crystal, space group, case, theory, remark, result, expt.
trigonal indium selenoiodide, "P3m1, trigonal", -, PET-OMat-S+D3(BJ) (machine-learned potential), -, V/N 30.6 A^3/atom, InSeI (I41/a): volume 36.45 Å³/atom (diffraction)
Nb3Ir, Pm-3n, "+2.4% biaxial strain in the (111) plane, other dimensions held", r2SCAN, -, mean nearest-neighbour distance 2.687 Å; minimum distance from Nb to its nearest neighbors 2.615 Å; d_max from Nb to its first coordination shell 3.218 Å, -
monoclinic Al2Ge2O7, "C2/c, monoclinic", -, MACE-MPA-0 (machine-learned potential), -, E_f -2.43 eV atom⁻¹, -
Ti4Ni2Si3Ge, Amm2, -, r2SCAN, -, theoretical density 5.530 g/cm^3; mean nearest-neighbour distance 2.400 Å; a 3.866 Å; length of lattice vector b 8.512 Å; c lattice constant 8.498 Å; average distance from the Ni site to its 4 nearest neighbors 2.327 Å, -
CrWN2, R3m, spins up-up-down, PBEsol, -, N(E) within ~0.4 eV of EF 0.507 states/eV per atom; spin polarization near EF -12.41 %; max. atomic spin moment ms 2.393 μB, -
hexagonal Ta-Co compound TaCo5, "P-62m, hexagonal", -, r2SCAN, -, N(E) within ~0.2 eV of EF 0.953 states/eV per atom; spin polarization near EF -43.30 %; max. atomic spin moment ms 1.461 μB, -
rhombohedral Ir-Pt compound IrPt, "R-3m, rhombohedral", -, r2SCAN, -, incompressibility 325 GPa, "Ir0.5Pt0.5 (fcc solid solution, Fm-3m): bulk modulus 321 GPa (300 K, synchrotron XRD in diamond anvil cell)"
cubic Mn-Ir-Pt-Sn compound Mn4Ir3PtSn4, "P-43m, cubic", spins up-up-down-down, optPBE-vdW, -, net magnetic moment μ 0.00 μB per atom, -
NbW2Pt2Al4, C222, at 2 GPa, OFR2, "doubtful: the average over energy may be far from the value at the Fermi level itself, and can even change the other way", N(E) within ~0.2 eV of EF 0.685 states/eV per atom, -
orthorhombic indium gallium aluminum nitride (InGa4AlN6), "Pmm2, orthorhombic", -, PBEsol, -, computed minimum direct band gap 1.322 eV, -
MnPd3PtNi3, P-4m2, on the lattice of MnFe3PtNi3, PBEsol, doubtful, mean nearest-neighbour distance 2.464 Å; average distance from the Pd site to its 12 nearest neighbors 2.547 Å, -
rhombohedral rubidium silver arsenide (Rb5AgAs2), "R-3m, rhombohedral", -, r2SCAN, without LO-TO splitting, maximum zone-center phonon frequency (no LO-TO splitting) 204 cm-1, -
cubic cobalt iridium nitride (Co3IrN), "Pm-3m, cubic", -, r2SCAN-L, -, N(E) within ~0.2 eV of EF 1.289 states/eV per atom; spin polarization near EF -47.83 %; max. atomic spin moment ms 1.478 μB, -
monoclinic Sr-Au-Ag compound SrAuAg, "C2/m, monoclinic", -, LDA, -, V/N 23.3 A^3/atom, -
trigonal InSiO3, "P-31m, trigonal", -3% uniaxial strain along [1-100], G0W0+BSE, -, refractive index n at 589 nm with electron-hole interaction 1.906, -
orthorhombic barium copper oxide (BaCu3O4), "Cmmm, orthorhombic", "+2.25% uniaxial strain along [001], other dimensions held", r2SCAN, doubtful, net magnetic moment μ 0.00 μB per atom, -
cubic Na2RbAsF6, "Fm-3m, cubic", -, evGW@r2SCAN, -, optical absorption threshold at 10 per micron 6.566 eV; reflectance (589 nm) 2.762 %; refractive index at 589 nm 1.399; imaginary refractive index (589 nm) 0.000; refractive index at 193 nm 1.690; imaginary refractive index (193 nm) 0.033, -
SrCaSe4, Imma, -, PBEsol, -, E_f -1.27 eV atom⁻¹, -
monoclinic lithium cadmium telluride (Li2CdTe2), "P2_1/m, monoclinic", -, r2SCAN, -, "theoretical density 4.606 g/cm^3; mean nearest-neighbour distance 2.844 Å; a 4.522 Å; length of lattice vector b 4.499 Å; c lattice constant 13.53 Å; ∠(a, c) of the conventional cell 91.90 deg", -
tetragonal ditantalum silicide, "I4/mcm, tetragonal", -, PET-MAD-S 1.6 (machine-learned potential), -, V/N 16.0 A^3/atom, -
trigonal RbCrSe2O8, "P-3, trigonal", spins 120° spiral, PBEsol+U, -, max. atomic spin moment ms 2.439 μB; magnetic energy difference ΔE vs. the FM-start calculation 0.398 meV per Cr atom, -
orthorhombic Rh-Ni-Cu-Ag compound Rh2Ni12CuAg, "Cmmm, orthorhombic", -, SevenNet-0 (machine-learned potential), without LO-TO splitting, maximum zone-center phonon frequency (no LO-TO splitting) 274 cm-1, -
tetragonal Ti-Ni-Hg compound Ti8NiHg3, "P4/mmm, tetragonal", -, r2SCAN, -, computed VBM–CBM gap 0.00 eV, -
monoclinic ZrNbSe3Te, "Pm, monoclinic", +1.5% biaxial strain in the (001) plane, r2SCAN+rVV10, -, N(E) within ~0.4 eV of EF 0.525 states/eV per atom; E_strained − E_unstrained 4.785 meV atom⁻¹; mean in-plane normal stress in the tension-positive convention 1.925 GPa, -